Formula  Symmetry  System  Theory  Remark  Result  experimental value
tetragonal PbTi2SnS6  P4/mmm  -  DFT (PBE)  doubtful  density of states within about 0.2 eV of the Fermi level 0.251 states/eV per atom  -
tetragonal Mg3Zn2O5  I4/mmm  -  DFT-LDA  -  hole mass (harmonic mean over directions) 0.806 m_e  -
MnTe2  Pa-3  on the lattice of RuTe2  DFT-LDA  -  density of states within about 0.4 eV of the Fermi level 1.021 states/eV per atom; spin polarisation near the Fermi level -38.19 %; largest spin moment on one atom 2.653 μB  unstrained MnTe2 (Pa-3): ordered moment = 4.28 μB (for Mn, at 4 K)
alpha-GeTe  -  under biaxial strain of -2.4% in the (0001) plane, other dimensions fixed  DFT-LDA  -  lowest optical phonon at the zone centre (negative if imaginary) 98.55 cm⁻¹  -
rhombohedral In2GaAlSb4  R3m  +1% equibiaxial strain in (0001)  DFT (PBEsol)  -  strain normal to the (0001) plane -0.605 %  -
Ga8PAs6Sb  Pmm2  +1% biaxial strain in the (001) plane  GFN1-xTB (tight binding)  -  volume 24.7 Å³ per atom  -
trigonal Mo3RuPd2Si3  P3m1  -  PET-OMat-S (machine-learned potential)  -  lowest optical phonon at the zone centre (negative if imaginary) 47.96 cm⁻¹  -
willemite-II Si3N4  I-43d  +1.5% uniaxial strain along [111], other dimensions held  DFT (PBEsol)  -  mean distance to the nearest neighbour 1.752 Å; shortest distance from N to its first shell of neighbours 1.751 Å; longest distance from N to its first shell of neighbours 1.761 Å  -
trigonal SnCSi2Te8  P3m1  -  SevenNet-l3i5 (machine-learned potential)  -  energy of formation 0.44 eV per atom  -
monoclinic Nb5O12  C2  -  MACE-MPA-0 (machine-learned potential)  doubtful: it relaxed to a cell whose proportions differ from the given one's by over 8%  shear modulus (Hill average) 18.50 GPa; Young's modulus (Hill average) 44.27 GPa  -
Cd2Zn2Se3Te  Pmm2  -  DFT (PBE)  -  energy of formation -0.59 eV per atom  -
trigonal MgCd2ZnS4  P3m1  -  revPBE  -  calculated band gap 1.65 eV  -
delta-WN  P-6m2  -0.8% uniaxial strain along [1-100]  DFT (PBE)  -  lattice constant a 2.855 Å; lattice constant c 2.915 Å; density 15.89 g/cm³; mean distance to the nearest neighbour 2.199 Å; shortest distance from W to its first shell of neighbours 2.199 Å; longest distance from W to its first shell of neighbours 2.205 Å  unstrained WN (delta, hexagonal, P-6m2): a = 2.893, c = 2.826 Å; unstrained WN (hexagonal, P-6m2): density = 15940 kg/m³, or 15.94 g/cm³
Fe2SbPSe6  -  two-dimensional crystal, strained +6% along both in-plane axes  DFT (PBEsol)  -  net moment 0.20 μB per atom  -
HfZrTiN3  I4mm  +0.75% biaxial strain in the (100) plane  DFT (PBEsol)  -  lattice constant c 13.42 Å; density 9.002 g/cm³; mean distance to the nearest neighbour 2.183 Å; shortest distance from Hf to its first shell of neighbours 2.128 Å; longest distance from Hf to its first shell of neighbours 2.299 Å; strain normal to the (100) plane -0.511 %  -
rhombohedral Y2PbSnO6  R32  -  MACE-MPA-0+D3(BJ) (machine-learned potential)  -  lowest optical phonon at the zone centre (negative if imaginary) -172.4 cm⁻¹  -